Q: What does MACE-MPA-0 (machine-learned potential) give for In5GaAlN7 in R3m (+2.4% biaxial strain in the (0001) plane)?
A: The cell volume per atom is 15.2 Å³ per atom.

Task: estimate the PBE result for Pt4CuAl10 in I4/mmm (-1.2% uniaxial strain along [110]).
Answer: cell volume per atom 17.2 Å³ per atom

Q: What does r²SCAN give for ZrSiO4 in F-43m (-1% biaxial strain in the (110) plane)?
A: The cell volume per atom is 23.2 Å³ per atom.
Experiment gives unstrained ZrSiO4 (I41/amd) a volume of 10.88 Å³/atom (diffraction).

Q: What does PET-OMat-S (machine-learned potential) give for cubic Sr2SnTiO6 in Fm-3m (at 5 GPa)?
A: The cell volume per atom is 12.7 Å³ per atom.

Task: estimate the PBE result for monoclinic dicopper tin trisulfide in Cm (Cm order).
Answer: cell volume per atom 20.8 Å³ per atom
Experimentally, Cu2SnS3 (Cc) has a volume of 20.11 Å³/atom (diffraction).

Q: What does PBEsol give for monoclinic Sc2MgCdIn2O8 in Pm?
A: The cell volume per atom is 13.1 Å³ per atom.

Task: estimate the PBEsol result for cubic YAu2Tl in Fm-3m (at 1 GPa).
Answer: cell volume per atom 20.8 Å³ per atom

Q: What does PBE give for Hf3N2 in R3m (+0.75% biaxial strain in the (0001) plane)?
A: The cell volume per atom is 14.1 Å³ per atom.